First-principles data

rhombohedral Bi2AlRuO6 in R3, rhombohedral, 1:1 superlattice by MACE-MPA-0 (machine-learned potential) -> bulk modulus 107 GPa
tetragonal AgAu in P4/mmm, tetragonal, 1:1 superlattice by r2SCAN+rVV10 -> density of states within about 0.4 eV of the Fermi level 0.234 states/eV per atom, Drude plasma energy (mean over directions) 8.692 eV, Drude plasma energy (in the basal plane) 8.821 eV, Drude plasma energy (along c) 8.427 eV, resistivity times mean free path, ρλ (mean over directions) 9.231 10⁻¹⁶ Ω m², resistivity times mean free path, ρλ (in the basal plane) 8.822 10⁻¹⁶ Ω m² [experiment: Au0.5Ag0.5 (alloy, Fm-3m): plasma energy 9.02 eV (film, Drude term of a Drude plus two-critical-point model)]